- NaTi2O4 (space group Pnma), neutral V_O center, O-rich: DFT (r2SCAN) E_f 5.77 eV
- SrErF5 (space group P2_1/c): r²SCAN+rVV10 (remark: 4f moments left out) net magnetic moment μ 0.00 μB/atom
- Li8Au (space group I4/mmm): DFT-PBEsol bulk elastic modulus 20 GPa
- Ac3P2S (space group Immm), (0 1 0) face: DFT (r2SCAN) workfunction 2.27 eV
- tetraboron carbide (B4C) (space group Cm), (0 1 0) face: r²SCAN+rVV10 surface energy per unit area 4.03 J/m2
- Hf4AlSi (space group I422): DFT (r2SCAN) elongation ratio of the Wulff shape 1, flatness of the minimum-surface-energy crystal shape 1.03, area-weighted mean surface energy from the Wulff construction 2.149 J/m2, formation energy ΔE_f for a 5 nm crystallite -0.235 eV per atom, equilibrium morphology sphericity 0.96
- ZnTiTa2O8 (space group P2): a hybrid's calculation of manganese's light (HSE06 ΔSCF on r²SCAN+U's structure, scaled to measurement) emission energy E_em of Mn²⁺ 1.776 eV
- CuPdS2 (space group Pmna): r²SCAN+rVV10 crystallographic density D_x 5.37 g/cc, energy above the lowest-energy combination of other phases 48 meV atom⁻¹, atomization energy per atom 4.00 eV per atom, DOS at the Fermi level 0.28 per eV per atom
- gallium mononitride (GaN), Cr_Ga center: r²SCAN, against HSE06's band edges position of the defect's donor level below E_CBM 0.85 eV, ionisation energy of the defect's deepest level with respect to the closer band edge 0.85 eV
- Ni2V4O9 (space group Cc): DFT (r2SCAN) volume 9.7 A^3/atom
- Bi2Ge3Te6 (space group R3m): r²SCAN+rVV10 formation energy per atom -0.11 eV per atom; vs experimental value: Bi2Ge3Te6 (R-3m): formation enthalpy -234 kJ/mol, or -0.22 eV/atom
- V4AlC3 MAX phase (space group P6_3/mmc), Se in dilute solid solution: DFT (r2SCAN) ΔH_sol(Se on C site) 3.26 eV, solution energy of Se on the C site at saturation 4.90 eV, Se_C defect relaxation volume ΔV_rel 14.5 Å^3